First-principles data

When 2H-SnS2 (P-3m1) (-2% uniaxial strain along [1-100]) is calculated with optPBE-vdW, the calculated energy band gap is 1.23 eV. In experiments on unstrained SnS2 (P-3m1), the band gap is 2.28 eV (single crystal, 300 K, indirect, XPS and IPES).

When tetragonal Mn2P (#129) (on the lattice of Mn2As) is calculated with DFT-HSE06, the calculated energy band gap is 0.00 eV. As measured, unstrained Mn2P (P-62m) has a band gap of 0 eV (a metal, no gap).

When hexagonal GaAuY (#194) is calculated with HSEsol, the calculated energy band gap is 0.00 eV.

We ran HSE03 on α-Sn (#227) (+1.6% uniaxial strain along [001], other dimensions held) and found that its calculated energy band gap is 0.00 eV. Experimentally, unstrained Sn (Fd-3m) has a band gap of 0 eV (at an unstated temperature).

We ran TPSSh on cubic NbNa3Se4 (#217) and found that its calculated energy band gap is 1.91 eV.

When MgCd3Zn2O6 (P3m1) is calculated with DFT-HSE06, the calculated energy band gap is 1.40 eV.

When rhombohedral InCl3 (#148) (at 3 GPa) is calculated with rVV10, the calculated energy band gap is 3.03 eV.

When Ge2Si (I-4m2) is calculated with rMGGAC, the calculated energy band gap is 1.17 eV.

We ran DFT (LDA) on In4GaP2Sb3 (R3m) (-2% biaxial strain in the (0001) plane) and found that its calculated energy band gap is 0.00 eV.

When hexagonal Ir3Fe (#194) is calculated with DFT-PBEsol (remark: not the ground state), the calculated energy band gap is 0.00 eV.

When orthorhombic Zr2WTaC4 (#25) is calculated with DFT-r2SCAN, the calculated energy band gap is 0.00 eV.

When orthorhombic ordered Mg0.5Zn0.5O (#65) (+1.5% biaxial strain in the (001) plane) is calculated with r2SCAN0, the calculated energy band gap is 4.74 eV. When Mg0.5Zn0.5O (alloy) is measured, the band gap is 4.5 eV (film).

We ran LAK on ZrTaV2Ge2 (P4mm) and found that its calculated energy band gap is 0.00 eV.

When monoclinic Sc2Te3 (#11) is calculated with DFT-HSE06, the calculated energy band gap is 0.99 eV.

We ran DFT-HSE06 on monoclinic ordered GeS0.5Se0.25Te0.25 (#8) (at 0.5 GPa) and found that its calculated energy band gap is 0.51 eV.

We ran DFT-HSE06 on orthorhombic ordered In0.75Al0.25Sb0.75As0.25 (#25) and found that its calculated energy band gap is 0.47 eV.

When trigonal ordered Cd0.2Zn0.8Te (#156) (+1% biaxial strain in the (0001) plane) is calculated with DFT-PBEsol, the calculated energy band gap is 0.88 eV.

We ran HSE06+D3(BJ) on trigonal ordered WS1.25Se0.75 (#156) (at 0.5 GPa) and found that its calculated energy band gap is 1.08 eV.

We ran HSE12 on orthorhombic Zn4AuPtLa2 (#38) and found that its calculated energy band gap is 0.00 eV.

We ran HSE03 on orthorhombic MoNbB2 (#38) and found that its calculated energy band gap is 0.00 eV.

When cubic Li6PO5I (#216) is calculated with DFT-HSE06, the calculated energy band gap is 6.89 eV.

We ran DFT (LDA) on W2NiB2 (Immm) and found that its calculated energy band gap is 0.00 eV.

We ran DFT-HSE06 on Rb2HfBr4I2 (C2/m) (on the lattice of Rb2TiBr4I2) and found that its calculated energy band gap is 3.87 eV.

When dehydroxylated pyrophyllite (Al2Si4O11) (P-1) (+0.75% biaxial strain in the (001) plane) is calculated with GW (G0W0 from PBEsol), the calculated energy band gap is 7.18 eV.